DFT results

We ran PBEsol on chalcostibite CuSbS2 in Pnma (+1.2% biaxial strain in the (100) plane) (remark: without LO-TO splitting) and found that its highest phonon wavenumber at q = 0 (without LO–TO splitting) is 332 cm^-1. In experiments on CuSbS2 (chalcostibite, Pnma), the highest zone-centre phonon is 335 cm⁻¹ (film, Raman).
We ran HSE06 on CoCu2I4 in I-42m, no. 121 and found that its theoretical band gap is 2.53 eV.
When InB3As2SbP in Pm is calculated with r²SCAN, the mean distance between the boron site and the 4 closest atoms is 2.198 Å.
We ran MACE-MPA-0 (machine-learned potential) on VNb5 in Cmmm (at 7.5 GPa) and found that its atomic volume is 16.8 Å³/atom.
We ran rMS-RPBEl on Zn2Ni2NbTi in P-3m1, no. 164 (+2% uniaxial deformation along [1-100], cell otherwise fixed) and found that its density of states within about 0.2 eV of the Fermi energy is 0.446 states/eV per atom.
When Bi3Zn2Ca2Sr2As in Cm, no. 8 is calculated with PET-OMat-S (machine-learned potential), the incompressibility is 35 GPa.
When AlAuSSe in Pm, no. 6 is calculated with r2SCAN+D3(BJ), the lowest q = 0 optical phonon frequency ν_opt (minus sign if imaginary) is 48.94 cm^-1.
We ran MACE-MPA-0 (machine-learned potential) on AlGaZn3O6 in R3m, no. 160 and found that its formation enthalpy is -1.95 eV/atom.
We ran rVV10 on PdNi2Ge in P4/mmm, no. 123 and found that its atomic volume is 13.1 Å³/atom.
We ran SevenNet-0 (machine-learned potential) on CsBrF2 in Pnnm (+0.5% biaxial strain in the (010) plane) (remark: doubtful: it relaxed to a cell whose proportions differ from the given one's by over 8%) and found that its atomic volume is 29.4 Å³/atom.
When CdMg2TeSe2 in P2_1, no. 4 is calculated with PET-OMAD-S (machine-learned potential), the formation enthalpy is -0.88 eV/atom.
When InAuMg2 in Cmmm, no. 65 is calculated with LDA, the formation enthalpy is -0.35 eV/atom.
We ran LDA on Fe5Ge in Cmmm, no. 65 and found that its magnetic moment per atom is 1.74 μB per atom.
We ran AM05 on Ta2GeC in R3m, no. 160 and found that its density of states within about 0.2 eV of the Fermi energy is 0.299 states/eV per atom and its mean Fermi speed is 5.805 10⁵ m/s.
When CdMgBaGe2 in F222, no. 22 is calculated with r²SCAN, the density of states within about 0.4 eV of the Fermi energy is 0.304 states/eV per atom, the maximum zone-centre phonon frequency ω_max of the modelled cell is 241.9 cm^-1 and the excess enthalpy over a mechanical mixture of I4/mmm BaMg2Ge2 and I4/mmm BaCd2Ge2 is -10.14 meV atom⁻¹.
When InCuPd2 in I4/mmm, no. 139 is calculated with PBEsol, the formation enthalpy is -0.42 eV/atom.
We ran HSE06 on Pt2Sn2S7Te in Cm, no. 8 and found that its lattice parameter a is 12.48 Å, its b is 7.305 Å, its lattice parameter c is 7.360 Å, its ρ_calc is 5.858 g/cc, its average distance from each atom to its closest neighbor is 2.434 Å and its angle β between the conventional lattice vectors a and c is 124.1 °.
We ran LDA on BeSr2Sb2 in Cmc2_1, no. 36 and found that its density of states within about 0.2 eV of the Fermi energy is 0.092 states/eV per atom.
When HfHgCl6 in R-3, no. 148 (uniaxial [0001] strain of +4.5%) is calculated with TASK, the theoretical band gap is 3.06 eV.
When Ca3GaO in Pm-3m (+0.8% biaxial strain in the (001) plane) is calculated with HSEsol (remark: doubtful: the k-mesh, or the interpolation on it, may be too coarse), the atomic volume is 21.6 Å³/atom.
When NbRhSn in F-43m is calculated with r²SCAN, the atomic volume is 19.6 Å³/atom. In experiments on it, the volume is 19.21 Å³/atom (diffraction).
When tetragonal HfO2 (uniaxial [001] strain of +3%) is calculated with LDA, the theoretical band gap is 4.58 eV. In experiments on unstrained HfO2 (phase not stated), the band gap is 5.65 eV (indirect).
When SnCuPdSc in F-43m, no. 216 is calculated with LDA (remark: doubtful: it includes the strain energy of another functional's geometry), the formation enthalpy is -0.65 eV/atom.
When Ag2HgSiSTe3 in Cm is calculated with MACE-MPA-0 (machine-learned potential), the atomic volume is 30.9 Å³/atom.
We ran PBEsol on Sn2CGe in R3m, no. 160 and found that its elastic stiffness coefficient c33 is 157.4 GPa, its elastic stiffness coefficient c44 is 33.38 GPa, its Hill-averaged Poisson ratio is 0.284, its Vickers hardness (empirical model) is 5.553 GPa, its speed of sound (longitudinal, polycrystalline) is 4.457 km s⁻¹ and its transverse wave speed cT in a polycrystalline solid is 2.449 km s⁻¹.
We ran r²SCAN on YGe2TaO8 in I-4, no. 82 and found that its atomic volume is 10.6 Å³/atom.
When HfPtPdAu in I-4m2 is calculated with r²SCAN, the ρ_calc is 16.96 g/cc, the average distance from each atom to its closest neighbor is 2.857 Å, the lattice parameter a is 4.058 Å, the lattice parameter c is 8.048 Å and the mean distance between the gold site and the 12 closest atoms is 2.861 Å.
When Cd6MgO7 in Imm2, no. 44 is calculated with HSE06, the theoretical band gap is 1.30 eV.
When FeAgSb in P4/nmm, no. 129 is calculated with PET-OMat-S (machine-learned potential), the formation enthalpy is 0.13 eV/atom.
We ran PET-OMat-S (machine-learned potential) on NbVC2 in I4_1/amd, no. 141 (remark: without LO-TO splitting) and found that its highest phonon wavenumber at q = 0 (without LO–TO splitting) is 623 cm^-1.
When Sr2SSe in R-3m, no. 166 is calculated with DD-RSH-CAM, the theoretical band gap is 3.77 eV.
When BiHgKF6 in P-6, no. 174 is calculated with SevenNet-l3i5 (machine-learned potential), the incompressibility is 64 GPa.